* Cu3Pt (space group Pm-3m): r²SCAN+rVV10 DOS near EF (about ±0.2 eV) 0.409 states/eV per atom
* NiSb2 (nickel diantimonide) (space group Pnnm): PET-MAD-S 1.6 (machine-learned potential) frequency of the lowest Γ-point optical mode (negative values denote imaginary frequencies) 83.70 cm⁻¹
* VNbN2 (space group Pmma): MACE-MPA-0 (machine-learned potential) frequency of the lowest Γ-point optical mode (negative values denote imaginary frequencies) 71.83 cm⁻¹
* AgBaAs (space group P63/mmc): r2SCAN average volume per atom 28.0 Å³/atom; vs experiment: volume = 27.32 Å³/atom (diffraction)
* FeCo (space group Imma): RPBE (remark: doubtful: it includes the strain energy of another functional's geometry) formation enthalpy 0.11 eV atom⁻¹
* Ti2HfPb3O9 (space group P4mm): PBEsol (remark: doubtful: it relaxed to a cell whose proportions differ from the given one's by over 8%) formation enthalpy -2.50 eV atom⁻¹
* PdPtSi2 (space group P21/m): PET-MAD-S 1.6 (machine-learned potential) average volume per atom 15.0 Å³/atom
* Nb2O5 (diniobium pentoxide) (space group I4/mmm): PBEsol crystallographic density Dx 3.367 g/cc, average nearest-neighbor distance ⟨dNN⟩ 1.904 Å, a 5.225 Å, c-axis lattice parameter 9.605 Å, ⟨dNN⟩ (Nb site, 5-fold coordination) 1.911 Å; vs experiment: Nb2O5 (phase not stated): density = 4.5 g/cm³
* TiTa2NbCo8 (space group R3m): PBEsol a 4.682 Å, c-axis lattice parameter 22.94 Å, crystallographic density Dx 11.14 g/cc, average nearest-neighbor distance ⟨dNN⟩ 2.447 Å, d_min(Co–first shell) 2.314 Å, distance from cobalt to the furthest atom in its first coordination sphere 2.368 Å
* Ge2Si (space group I-4m2), +2% equibiaxial strain in (110): rev-vdW-DF2 (remark: doubtful: the gap is so narrow that the bands may be inverted) harmonic average of the effective mass of holes over crystal directions 0.048 m_0
* Ba5As3H (space group P63/mcm), same cell size and shape as Sr5As3H: PBEsol effective mass of electrons 0.20 m_0
* SnHfZr2Te8, two-dimensional structure, biaxially strained in plane by +1.6%: MACE-MPA-0 (machine-learned potential) energy difference ΔE with respect to the unstrained lattice 3.297 meV/atom, mean in-plane 2D stress (positive = tensile) 0.652 N/m
* ordered Ba0.5Sr0.5ZrO3 (space group Fm-3m): PET-OMat-S (machine-learned potential) polycrystalline longitudinal elastic wave velocity vl 6.942 km/s, polycrystalline transverse sound velocity 4.017 km/s, Debye characteristic temperature from elastic data 539.9 K
* Ru2LaLiO6 (space group Imm2): PBEsol net magnetic moment μ 0.11 μB/atom
* WZrLi2O6 (space group P4/m): r²SCAN+rVV10 (remark: doubtful) harmonic average of the effective mass of holes over crystal directions 1.780 m_0
* ordered Ge0.75Si0.25 (space group P3m1): GFN1-xTB (tight binding) frequency of the lowest Γ-point optical mode (negative values denote imaginary frequencies) 46.01 cm⁻¹
* calcite-type iron(III) borate (space group R-3c): r2SCAN (remark: not the ground state) a 4.645 Å, c-axis lattice parameter 14.48 Å, crystallographic density Dx 4.221 g/cc, average nearest-neighbor distance ⟨dNN⟩ 1.510 Å, d_min(O–first shell) 1.379 Å, distance from oxygen to the furthest atom in its first coordination sphere 1.379 Å; vs experiment: a = 4.626, c = 14.493 Å (rhombohedral calcite structure, single crystal), density = 4.28 g/cm³ (trigonal, 298 K, X-ray density)
* AlFe3B (space group Pm-3m): PBEsol average volume per atom 10.7 Å³/atom
* Cu2CoAl (space group P-3m1): r2SCAN DOS near EF (about ±0.4 eV) 0.458 states/eV per atom, max. atomic spin moment ms 1.988 Bohr magnetons
* Mo2Zr2TiN5 (space group R-3m): WC average volume per atom 10.6 Å³/atom
* CrCuSeTe (space group P3m1): LDA net magnetic moment μ 0.76 μB/atom
* ordered In0.2Al0.8Sb (space group R3m): AM05 (remark: doubtful: it includes the strain energy of another functional's geometry) formation enthalpy -0.08 eV atom⁻¹
* Nb2TaC3 (space group P-3m1): PBEsol a 3.144 Å, c-axis lattice parameter 7.705 Å, crystallographic density Dx 10.14 g/cc, average nearest-neighbor distance ⟨dNN⟩ 2.217 Å
* ordered MgSn0.5Si0.5N2 (space group I-4), -3% equibiaxial strain in (100): PBEsol effective mass of electrons 0.27 m_0